Simulation summary

PET-OMat-S (machine-learned potential) predicts that ZrRuAl [No. 189] (remark: without LO-TO splitting) has a highest-frequency Γ mode without LO–TO splitting of 331 cm⁻¹.
r2SCAN predicts that the C_N defect (site 5 of 8) in W2Mo5CrN8 [No. 156] (doped with 12.5% carbon) has a density of electronic states g(E) within roughly 0.4 eV on either side of the Fermi level of 0.426 states/eV per atom.
PBEsol gives TaWCr2 [No. 225] a density of electronic states g(E) within roughly 0.4 eV on either side of the Fermi level of 0.602 states/eV per atom.
HSE06 predicts that a (100) slab of Ta3Mo [No. 51] (11.5 Å thick layer) has a density of electronic states g(E) within roughly 0.2 eV on either side of the Fermi level of 0.812 states/eV per atom.
PBEsol gives TaAlCo4 [F-43m] an atomic volume of 11.8 A^3/atom.
r2SCAN gives a (100) slab of BaAg2Bi2 [No. 129] (7.4 Å thick layer) a mean nearest-neighbour (NN) spacing of 3.002 angstrom, an extent of the slab's atomic coordinates along the surface normal of 5.479 angstrom and a closest atom–atom distance of 2.840 angstrom.
r2SCAN gives the (11-20) surface of TiPdGe [P63mc] (4.2 Å film) a vacuum work function of 4.50 eV.
r2SCAN gives the Pb_Al defect in Rh5Al [No. 65] (1 of 6 replaced) a lattice parameter a of 3.812 angstrom, a unit-cell parameter b of 11.50 angstrom, a length of lattice vector c of 3.815 angstrom, a mean dopant–neighbour distance over the 12 closest atoms of 2.773 angstrom and a volume change per atom of 1.745 %.
vdW-DF-cx predicts that Li4Sr2AsPH2 [No. 38] has a formation energy per atom of -0.85 eV/atom.
HSE06 gives the neutral V_Ti defect (site 4 of 5) in ordered Zr0.25Ti0.75Si0.875Ge0.125 [No. 8] (32-atom cell, chemical potentials of the pure elements) (remark: doubtful: it includes the strain energy of another functional's geometry) an energy of formation of 3.60 eV.
HSE06 predicts that a (001) slab of CoPd2 [No. 139] (11.1 Å thick layer) has a vacuum work function of 4.67 eV.
r2SCAN predicts that the (100) surface of Sc3PdGe3 [C2/m] (9.5 Å film) has a mean nearest-neighbour (NN) spacing of 2.625 angstrom, an extent of the slab's atomic coordinates along the surface normal of 9.139 angstrom and a closest atom–atom distance of 2.387 angstrom.
HSE06 gives Sr4Ta2PN5 [C2/c] (far pair) a minimum distance between the two phosphorus atoms of 6.965 angstrom.
HSE06 predicts that the (100) surface of YIr4Ge6 [I-42m] (9.9 Å film) (remark: doubtful: it includes the strain energy of another functional's geometry) has a surface energy of 1.94 J m⁻².
r²SCAN+D3(BJ) gives Te [No. 5] a shear modulus (VRH average) of 15.48 GPa, a modulus of elasticity (Hill average) of 37.70 GPa, a Poisson's ratio (Hill) of 0.217, a polycrystalline longitudinal elastic wave velocity vl of 2.637 km s⁻¹, a transverse sound velocity vt of the polycrystalline aggregate of 1.585 km s⁻¹ and an elastic Debye temperature θD of 160.5 K. Experiment gives Te (P3121) a shear modulus of 15.7 GPa (291 K) and a Young's modulus of 41 GPa. Experiment gives Te (P3221) a transverse speed of sound of 1.41 km/s (polycrystal, 98% dense, ultrasonic pulse-echo). Experiment gives Te (hexagonal, P3121) a Poisson's ratio of 0.33 and a longitudinal speed of sound of 2610 m/s (293 K). Experiment gives Te (trigonal, P3121) a Debye temperature of 153 K.
r2SCAN gives Ir5Rh3 [Cmmm] a density of electronic states g(E) within roughly 0.4 eV on either side of the Fermi level of 1.050 states/eV per atom.
PBEsol gives a (11-20) slab of CoAg2Al2 [No. 160] (8.4 Å thick layer) a net magnetization of 0.23 Bohr magnetons per atom.
LDA predicts that a (11-20) slab of BaAuZnIn [No. 160] (6.8 Å thick layer) (remark: doubtful: it includes the strain energy of another functional's geometry) has a surface energy of 0.92 J m⁻².
PBEsol gives the neutral V_Cd defect (site 2 of 3) in Mg2Cd4S3Se3 [No. 10] (24-atom cell, chemical potentials of the pure elements) an energy of formation of 2.50 eV.
LDA predicts that the neutral V_Zn defect in Mg2Rh2Zn [No. 127] (40-atom cell, chemical potentials of the pure elements) (remark: doubtful: it includes the strain energy of another functional's geometry) has an energy of formation of 3.18 eV.
HSE06 gives the Bi_S defect (site 1 of 3) in wurtz-stannite Cu2CdSiS4 (1 of 16 replaced) (remark: doubtful) a calculated max. energy gap near EF of 0.776 eV. As measured, undoped Cu2CdSiS4 (orthorhombic, Pmn21) has a band gap of 2.45 eV.
SOGGA predicts that a neutral Ca interstitial in Ca2CoPt3Si4 [P-4m2] (30-atom cell, from the pure elements) (remark: doubtful: it includes the strain energy of another functional's geometry) has an energy of formation of 2.46 eV.
HSEsol predicts that Ti2FePt [P4/mmm] has a density of electronic states g(E) within roughly 0.4 eV on either side of the Fermi level of 0.543 states/eV per atom.
r2SCAN gives the Ga_Zn defect (site 1 of 2) in Au10Zn2Bi [No. 2] (1 of 4 replaced) a density of electronic states g(E) within roughly 0.4 eV on either side of the Fermi level of 0.315 states/eV per atom.